Simulation summary

Y2O3 (yttrium oxide) in #148 was studied in r²SCAN, where its V/N equals 15 Å³ per atom. Experiment gives Y2O3 (Ia-3) a volume of 14.90 Å³/atom (295 K, diffraction).
Na3Mn4N4 in P4/mmm was studied in r²SCAN, where its V/N equals 14 Å³ per atom.
Within r²SCAN, Co4Be2SiB in #139 is found to have a V/N of 9 Å³ per atom.
LuCo4In in F-43m was studied in r²SCAN, where its V/N equals 14 Å³ per atom.
Within r²SCAN, ZnGeN2 (zinc germanium nitride) in #115 is found to have a V/N of 11 Å³ per atom. Measurements on ZnGeN2 (Pna21) find a volume of 11.40 Å³/atom (diffraction).
Within r²SCAN, CoNi3Ga in Cmmm is found to have a V/N of 11 Å³ per atom.
NaCuSe2 in #58 was studied in r²SCAN, where its V/N equals 23 Å³ per atom.
Within r²SCAN+rVV10, K2TcCl6 in P-3m1 is found to have a V/N of 25 Å³ per atom.